| crystal | space group | system | experiment | method | remark | result |
|---|---|---|---|---|---|---|
| Mg₂Zn₂S₃Se | P1 | P1 ordering, 50% unlike pairs | - | PET-OMat-S (machine-learned potential) | - | energy of formation -1.06 eV per atom |
| BiSbS3 | - | sheet | - | hybrid DFT (HSE06) | - | computed band gap 1.37 eV |
| cesium copper tribromide | P6₃/mmc | - | - | DFT-PBEsol | doubtful | net moment 0.12 μB per atom |
| Sc₂GaAlO₆ | P6̄m2 | biaxially strained by -3.6% in the (112̄0) plane | - | SevenNet-0 (machine-learned potential) | - | energy relative to the unstrained cell 24.46 meV/atom; mean in-plane stress, positive in tension -9.802 GPa |
| TaRhCo₂ | P4/mmm | - | - | DFT-PBEsol | - | bulk modulus 279 GPa |
| ZrHfSiGe | Pmm2 | - | - | DFT (LDA) | - | density of states within about 0.2 eV of the Fermi level 0.376 states/eV per atom |
| NaBaNbBiO6 | F-43m | at 8 GPa | - | DFT-PBEsol | - | volume 13.8 Å³ per atom |
| In₂GaAlAs₄ | Cm | strained +4.5% in shear between [100] and [010] | - | HSEsol | doubtful: the step to a band edge, which was taken from another method's bands, may not hold here | computed band gap 0.56 eV |
| rubidium chloride | Pm3̄m | uniaxial strain ∥ [110]: +2.4% | - | SevenNet-l3i5 (machine-learned potential) | - | lowest optical phonon at the zone centre (negative if imaginary) 71.49 cm⁻¹ |
| MnCo₃Ni | R3m | - | - | r2SCAN+rVV10 | - | net moment 1.97 μB per atom |
| Zr₂Ti₃N₅ | I4/mmm | biaxially strained by -1.5% in the (001) plane | - | DFT (r2SCAN) | - | density of states within about 0.2 eV of the Fermi level 0.382 states/eV per atom |
| PbTiCSn | P3m1 | - | - | DFT-PBE | - | volume 21.5 Å³ per atom |
| Fe₁₃Sn₃ | Pm3̄m | at the lattice parameters of Fe₁₃Ge₃ | - | DFT-PBEsol | - | net moment 1.48 μB per atom |
| Pt₂GeSi | P4/mmm | - | - | DFT-PBE | - | volume 15.9 Å³ per atom |
| Mg3Zn5O8 | P3m1 | P3m1 order with 38% unlike pairs | - | MACE-MPA-0+D3(BJ) (machine-learned potential) | - | energy relative to the P3m1 order with 12% unlike pairs -1.546 meV/atom |
| sulfur | P3₁21 | - | S (Fddd): volume = 25.32 Å³/atom (diffraction) | PBE+D3(BJ) | - | volume 23.8 Å³ per atom |
| KBiHf₂O₆ | Amm2 | - | - | DFT (r2SCAN) | - | hole mass (harmonic mean over directions) 1.756 m_e |
| hexagonal-diamond germanium | P6₃/mmc | - | Ge (Fd-3m): shear modulus = 56.4 GPa (isotropic-solid value), Young's modulus = 131.6 GPa (isotropic aggregate from single-crystal elastic data) | GFN1-xTB (tight binding) | - | shear modulus (Hill average) 32.14 GPa; Young's modulus (Hill average) 83.62 GPa; elastic constant C11 117.1 GPa; elastic constant C12 53.46 GPa; elastic constant C13 39.81 GPa; elastic constant C33 129.3 GPa |
| Sc₂Ge₂Se₅ | - | sheet | - | hybrid DFT (HSE06) | - | computed band gap 1.20 eV |
| aluminum nitride | - | - | bulk modulus = 220 GPa (wurtzite) | PET-MAD-S 1.6 (machine-learned potential) | - | bulk modulus 193 GPa |
| Ge₂N₂O | Cmc2₁ | biaxially strained by +0.5% in the (001) plane | - | PW91 | - | mean electron mass 0.33 electron masses |
| Li2Mn2Nb2O9 | C2/c | - | - | PBE+U | - | net moment 0.53 μB per atom |
| ZrGe₂SiO₈ | P2/m | - | - | rigid-ion Morse (force field) | - | volume 10.0 Å³ per atom |
| Ga₂Al₂PAs₃ | P4̄m2 | biaxially strained by -0.5% in the (001) plane | - | GFN1-xTB (tight binding) | - | volume 22.5 Å³ per atom |
| MgHgSe₂ | P4̄m2 | at the lattice parameters of CdHgSe₂ | - | DFT-PBE | - | elastic constant C33 45.78 GPa; elastic constant C44 20.87 GPa; Poisson's ratio (Hill average) 0.304; longitudinal speed of sound in a polycrystal 3.230 km/s; transverse speed of sound in a polycrystal 1.715 km/s; elastic Debye temperature 182.9 K |
| GaAl₂P₃ | Cc | biaxially strained by +3.6% in the (010) plane | - | PET-MAD-S 1.6+D3(BJ) (machine-learned potential) | - | energy relative to the unstrained cell 27.81 meV/atom; mean in-plane stress, positive in tension 5.856 GPa |
| rock-salt PbSe | Fm-3m | - | band gap = 0.26 eV (NaCl type, at L) | GW (G0W0 from PBE) | - | computed band gap 0.58 eV |
| tetragonal barium titanate | - | biaxially strained by +3% in the (110) plane | unstrained BaTiO3 (P4mm): density = 5.9 g/cm³ (single crystal, given as specific gravity); unstrained BaTiO3 (tetragonal perovskite, P4mm): a = 3.994 Å (300 K, powder XRD) | DFT-PBE | - | lattice constant a 4.031 Å; lattice constant c 4.354 Å; density 5.479 g/cm³; mean distance to the nearest neighbour 2.092 Å; shortest distance from Ba to its first shell of neighbours 2.806 Å; longest distance from Ba to its first shell of neighbours 3.102 Å |
| Fe₂PSe₅ | Imma | - | - | DFT (r2SCAN) | doubtful: the cell isn't fully relaxed | volume 24.1 Å³ per atom |
| YScInN₃ | Imm2 | - | - | PET-OMAD-S (machine-learned potential) | - | volume 12.7 Å³ per atom |
| HfNbO₄ | P4̄m2 | at a pressure of 6 GPa | - | revTPSS | - | density of states within about 0.2 eV of the Fermi level 0.663 states/eV per atom |
| Hf3GeO8 | Cmmm | at 6 GPa | - | DFT-PBEsol | doubtful | hole mass (harmonic mean over directions) 0.852 m_e |